Calculated properties

Al1 Mo1 Si1 (P3_212) was studied in DFT (PBE), where its volume equals 14.4 Å³ per atom.

Within hybrid DFT (HSE06), a neutral Te vacancy (site 7 of 7) in ScGeBi3Te7 (P3m1) (36-atom cell) (remark: doubtful: a missing or small moment may come from starting with too little spin, or none) is found to have a calculated largest energy gap near the Fermi level of 0.980 eV, a net spin magnetisation per cell of 0.000 Bohr magnetons and a maximum local spin moment of 0.001 Bohr magnetons.

The (001) surface of orthorhombic SrSnO3 (Pnma) (5.8 Å film) was studied in DFT (PBE), where its conduction band minimum below the vacuum level equals 3.25 eV.

P substituting for Se (next to 2 Sn and 1 Ta) in TaSnS2Se2 (Pm) (1 in 8) was studied in DFT-LDA (remark: doubtful: it includes the strain energy of another functional's geometry), where its energy of substitution equals 1.39 eV.

The (10-10) surface of LiAuSn2 (P-3m1) (3.8 Å film) was studied in DFT (PBEsol), where its avg. NN distance rNN equals 2.657 Å, its film thickness t from the outermost nuclear positions equals 1.572 Å and its min. internuclear distance equals 2.655 Å.

Within revTPSS, a neutral germanium vacancy (V_Ge) (site 7 of 7) in C1 Ge7 (P3m1) (C-rich case, periodic cell with 32 atoms) (remark: doubtful: it includes the strain energy of another functional's geometry) is found to have a ΔEf of 1.71 eV.

Within DFT (PBE), a thin (10-10)-oriented layer of P1 V1 (approximately 8 Å thick, with As on the outermost P sites) is found to have a density of states within about 0.2 eV of the Fermi energy of 0.820 states/eV per atom, a spin polarization around the Fermi energy of 2.57 % and a maximum local spin moment of 0.777 Bohr magnetons.

A 2D form of 1T-CrTe2 (2-layer-thick film) was studied in DFT-LDA, where its density of states within about 0.2 eV of the Fermi energy equals 0.678 states/eV per atom, its spin polarization around the Fermi energy equals 55.93 % and its maximum local spin moment equals 2.549 Bohr magnetons.

In experiments on Ca2 N1 (R-3m), the work function is 2.6 eV (photoemission). Within DFT (PBEsol), Ca2 N1 (11-20) (R-3m) (5.3-Å-thick slab) is found to have a workfunction of 2.43 eV.

A neutral tin-on-germanium antisite (Sn_Ge) in Ge1 Si2 Sn1 (P3m1) (36-atom supercell) was studied in DFT (r2SCAN), where its density of states within about 0.4 eV of the Fermi energy equals 0.047 states/eV per atom.

La1 O1 S1 (110) (Cmce) (10.9-Å-thick slab) was studied in PBE+D3(BJ), where its conduction band minimum below the vacuum level equals 1.89 eV.

Substitutional sulfur on the selenium site (S_Se) (next to 3 Cd and 1 Mn) in Cd1 Mn1 Se2 (Cm) (1/16 substitution) was studied in DFT (r2SCAN), where its a-axis length equals 7.293 Å, its lattice parameter b equals 4.244 Å, its c-axis length equals 7.320 Å, its ⟨d⟩ from the doped site to its 4 NNs equals 2.515 Å and its atomic volume change ΔΩ/Ω0 equals -0.856 %.

Within DFT (PBE), a neutral Al-on-S antisite (next to 1 Al and 3 Ga) in GaAlS3 (P-1) (30-atom cell, from the pure elements) (remark: doubtful: it includes the strain energy of another functional's geometry) is found to have a ΔEf of 2.77 eV.

Experiment gives bulk HfO2 (phase not stated) a smallest direct gap of 5.9 eV. Within DFT (PBE), t-HfO2 (100) (5.3-Å-thick slab) is found to have a calculated smallest direct gap of 2.810 eV.

Experimentally, LaS (phase not stated) has a work function of 4.15 eV (1700 K, thermionic emission). NaCl-type LaS (001) (11.6-Å-thick slab) was studied in DFT (PBEsol), where its workfunction equals 2.22 eV.

A thin (110)-oriented layer of S1 Se1 Sn1 (roughly 8 Å in thickness, a {100} face of the cubic parent, outermost sulfur substituted with oxygen) was studied in HSE06@PBE, where its calculated band gap equals 1.37 eV.

Within r²SCAN+D4, a 2D form of Ga1 In3 Se2 Te2 (Cm) (1-layer) (remark: doubtful) is found to have a conduction band minimum below the vacuum level of 4.27 eV.

A neutral O interstitial in rock-salt TaC (Fm-3m) (32-atom cell) was studied in DFT (PBE), where its largest displacement magnitude among host-lattice atoms equals 0.356 Å.

Within DFT (PBE), a 2D form of Nb1 Se1 Te1 (P6_3mc) (5-layer-thick film) is found to have a density of states within about 0.2 eV of the Fermi energy of 1.006 states/eV per atom.

Within WC, Co1 F4 Li1 (P2_1/c) (remark: not the ground state) is found to have a magnetic moment of 0.67 μ_B/atom.

Within vdW-DF-C09, Ca2 Ge1 N4 Ti1 (I-4) is found to have a hole effective mass (harmonic mean over directions) of 1.666 m0, a maximum zone-centre phonon frequency ω_max of the modelled cell of 770.1 cm-1 and a ΔH_mix relative to CaGeN2 (I-42d) and CaTiN2 (I-42d) of 37.87 meV atom⁻¹.

Substitutional bismuth on the selenium site (Bi_Se) (next to 3 Ta) in Se2 Ta1 Te2 W1 (P3m1) (doped at 1 in 8, biaxially strained by +2% in the (0001) plane) was studied in r²SCAN+rVV10, where its density of states within about 0.4 eV of the Fermi energy equals 0.371 states/eV per atom.

Br7 Cl2 Cs3 Mg3 (C2/m) was studied in PBEsol+D3(BJ), where its me* equals 0.38 m0.

Within DFT (PBE), Al1 Br2 Cl4 Cs2 In1 (I4/mmm) is found to have a me* of 0.42 m0.

Within PW91, C1 Hf1 N1 Zr1 (R3m) is found to have a density of states within about 0.4 eV of the Fermi energy of 0.236 states/eV per atom.

A neutral selenium-on-antimony antisite (Se_Sb) in As1 Sb3 Se3 (R3m) (28 atoms per supercell, pure elements as reference) was studied in PBEsol+D3(BJ) (remark: doubtful: it includes the strain energy of another functional's geometry), where its ΔEf equals 0.48 eV.

A neutral S vacancy (next to 3 W) in WSnS2Se2 (P3m1) (24-atom cell, from the pure elements) was studied in PET-OMat-S (machine-learned potential) (remark: doubtful: it includes the strain energy of another functional's geometry), where its ΔEf equals 3.64 eV.

Within DFT (PBE), Ge1 Ni2 Si1 (010) (P2_1/m) (5.1-Å-thick slab) is found to have a surface energy per unit area of 1.54 J m-2.

Within GFN1-xTB (tight binding), Al3 As8 Ga5 (Cm) is found to have a volume of 23.1 Å³ per atom.

Within DFT (PBEsol), the (110) surface of Be2MnCo (Fm-3m) (3.7 Å film) is found to have a density of states within about 0.2 eV of the Fermi energy of 0.627 states/eV per atom, a spin polarization around the Fermi energy of -33.70 % and a maximum local spin moment of 3.076 Bohr magnetons.

Within DFT-LDA, a (010) film of HfZrO4 (about 10 Å thick (on the ordered crystal's own axes)) is found to have a calculated band gap of 3.35 eV.

Substitutional potassium on the strontium site (K_Sr) in Cu1 O2 Sr1 (Cmcm) (1/8 substitution) was studied in DFT (PBEsol) (remark: doubtful), where its energy of substitution equals 2.91 eV.